First-principles data

Formula; Space group; Functional; Shear modulus [GPa]; Young's modulus [GPa]; experiment
BiSb3Te6; Cm; r2SCAN+rVV10; 19; 48; "BiSb3Te6 (alloy, R-3m): shear modulus = 20 GPa (ultrasonic pulse-echo); Bi0.5Sb1.5Te3 (alloy, R-3m): Young's modulus = 42 GPa (polycrystal, hot pressed, PEM)"